compound & space group & functional & volume per atom [Å³/atom] & expt. \\
\hline
C$_5$H$_8$CuO$_5$ & #14 & r²SCAN+rVV10 & 8.6 & volume = 8.87 Å³/atom (294 K, diffraction) \\
Rb3KAu2As2 & Pm & r²SCAN+rVV10 & 31.0 & - \\
La$_4$Pt$_2$Ag$_5$ & #10 & DFT-r2SCAN & 25.1 & - \\
Li$_3$TiF$_8$ & #63 & DFT-r2SCAN & 11.3 & - \\
Ca$_6$AlSi$_2$ & #71 & DFT-r2SCAN & 29.4 & - \\
LaPdCuGa$_2$ & #119 & DFT-r2SCAN & 19.1 & - \\
Mg$_3$Ni$_2$AuIn$_3$ & #189 & DFT-r2SCAN & 17.7 & - \\
C8H11Cl2NPtSe & P-1 & r²SCAN+rVV10 & 11.1 & volume = 11.64 Å³/atom (293 K, diffraction) \\
ZnGa$_3$ON$_3$ & #1 & DFT-r2SCAN & 11.5 & - \\
Zr$_2$Ag$_3$ & #129 & DFT-r2SCAN & 19.3 & - \\
MgFeRuP$_2$ & #119 & DFT-r2SCAN & 13.9 & - \\
Mn$_5$Si$_2$ & #92 & DFT-r2SCAN & 12.8 & volume = 12.35 Å³/atom (diffraction) \\